o-P2Si in Pnma, orthorhombic, nanosheet, 1-layer by r2SCAN+D3(BJ) → calculated smallest direct gap 1.733 eV [measured: bulk P2Si (orthorhombic layered, Pnma): smallest direct gap 2.26 eV (polarisation-resolved reflectance contrast)]
monoclinic Pt2S2SeTe in P2/m, monoclinic, V_Te⁰ defect, supercell size: 24 atoms, reference: pure elements by rVV10 → formation energy 1.12 eV
rhombohedral C2Hf3N3Zr2 in R3m, rhombohedral by r2SCAN meta-GGA → a 3.253 Å, cell parameter along the c axis 39.82 Å
tetragonal Ca2HfP3Pt7 in I-4m2, tetragonal, P_Pt⁰ defect (site 1 of 4), cell size N_atoms = 26 by DFT (PBEsol) → electronic density of states near the Fermi level (within about 0.4 eV) 0.423 states/eV per atom
rhombohedral BaRh2Zn(11-20) slab in R3m, rhombohedral, 10.9 Å thick layer by DFT (PBEsol) → electron work function 3.41 eV
orthorhombic AsB5N4 in Imm2, orthorhombic, Ge_B defect (next to 3 N), 1/25 substitution by DFT (PBEsol) → a 2.734 Å, cell length b 14.14 Å, cell parameter along the c axis 3.816 Å, average distance from the impurity site to the 3 nearest atoms 1.836 Å, relative variation of the volume per atom 3.085 %
Fe2P-type GePt2 by r2SCAN+SOC → volume per atom 15.5 Å3/atom
Sr2FeO3Br in P4/nmm by rev-vdW-DF2 → net spin moment 0.60 μB/atom
rhombohedral S6Sn2V in R-3, rhombohedral, nanosheet, 2L by rVV10 → electronic density of states near the Fermi level (within about 0.2 eV) 0.286 states/eV per atom
Sr2ZnO2I2 in C2/m, Se substituting for I, 1 in 12 by HSE06 hybrid DFT (remark: doubtful: the result may have an error that comes from the set-up or the analysis) → average distance from the impurity site to the 5 nearest atoms 3.061 Å
tetragonal Ag3Ba2Bi4Pd in P-4m2, tetragonal by DFT (PBEsol) → electronic density of states near the Fermi level (within about 0.4 eV) 0.412 states/eV per atom
hexagonal AlC2Nb4Sn in P-6m2, hexagonal, B_C defect, 1/8 substitution by DFT (PBEsol) → electronic density of states near the Fermi level (within about 0.4 eV) 0.447 states/eV per atom
monoclinic Al3InN4 in P21, monoclinic by mTASK → calculated widest band gap in the vicinity of the Fermi level 3.824 eV, calculated occupied-unoccupied gap 3.824 eV
orthorhombic AlNi5(001) slab in Pmmn, orthorhombic, 9.9 Å thick layer by DFT (PBEsol) → net spin moment 0.26 μB/atom
rhombohedral Al3VZr2 in R-3m, rhombohedral, v_V⁰ defect, cell size N_atoms = 24 by PBEsol+DMFT → largest persistent d-electron local moment in the paramagnet 0.806 μB, maximum equal-time d-shell moment 2.105 μB
tetragonal CuFePd2(100) slab in I4/mmm, tetragonal, 3.9 Å thick layer by HSE06 hybrid DFT → calculated band gap 0.00 eV
triclinic Ba2LaO6Ru in P-1, triclinic, Ge_O defect (site 2 of 3), 1/18 substitution by DFT (PBEsol) (remark: not the ground state) → maximum site-projected spin moment 1.407 μB
HfSSe in C2/m by PET-MAD-S 1.6+D3(BJ) (machine-learned potential) → volume per atom 23.9 Å3/atom
Sc3AuO6 in P-1 by DFT (PBEsol) → directional harmonic mean hole mass ⟨1/mh*⟩⁻¹ 1.687 m₀, Hill-averaged shear modulus GH 76.73 GPa, polycrystalline Young's modulus (Hill) 201.2 GPa, Poisson's ratio (Voigt–Reuss–Hill average) 0.311, longitudinal acoustic velocity (polycrystalline average) 6.670 km s⁻¹
monoclinic Ge3S2Se3Sn2 in Cm, monoclinic, V_S⁰ defect (5-fold site), cell size N_atoms = 50 by HSE06 hybrid DFT → calculated widest band gap in the vicinity of the Fermi level 0.232 eV, calculated occupied-unoccupied gap 0.232 eV
monoclinic Ag2Pd3Sn(001) slab in P2/m, monoclinic, 20.8 Å thick layer by r2SCAN meta-GGA → surface energy 1.01 J m-2
SrPtSb in P-6m2, (11-20) surface, 4.5 Å film by r2SCAN+SOC (remark: doubtful: it includes the strain energy of another functional's geometry) → surface energy 0.75 J m-2
hexagonal Al5Ba4CaSn in P-6m2, hexagonal, Bi_Sn defect, 1/4 substitution by HSE06 hybrid DFT (remark: doubtful) → energy of substitution -0.71 eV
hexagonal Ga5InSr5 in P-6m2, hexagonal, Ga_i⁰ defect, cell size N_atoms = 33 by WC → electronic density of states near the Fermi level (within about 0.4 eV) 0.471 states/eV per atom
trigonal Al3Ge2NbO14Sr3 in P321, trigonal by DD-PBE0 → calculated band gap 6.70 eV
tetragonal B2La2N3Ni2Y in I4/mmm, tetragonal, C_N defect (next to 1 B), 1/15 substitution by r2SCAN meta-GGA → energy of substitution 2.41 eV
Hf2IrPd, (001) slab, ~9 Å thick, indexed on the ordered crystal's axes, outermost Ir replaced by Ni by HISS → calculated band gap 0.00 eV
tetragonal AlLa2Ni4P3 in P-4m2, tetragonal, V_P⁰ defect (4-fold site), supercell size: 30 atoms, reference: pure elements by PET-OMAD-S (machine-learned potential) → formation energy 2.97 eV
rhombohedral CdS2Te3Zn4 in R3m, rhombohedral by DFT (PBEsol) → volume per atom 25.5 Å3/atom
rhombohedral Au4InP10 in R3m, rhombohedral, N_i⁰ defect, cell size N_atoms = 30 by r2SCAN meta-GGA → maximum displacement of a host atom from its unrelaxed position 0.557 Å
rock-salt InAs in Fm-3m, Se substituting for As, 1 in 16 by MS-PBEl (remark: doubtful: it includes the strain energy of another functional's geometry) → energy of substitution -0.97 eV
trigonal Cd6SSe5 in P31m, trigonal by PBEsol+D3(BJ) → volume per atom 27.0 Å3/atom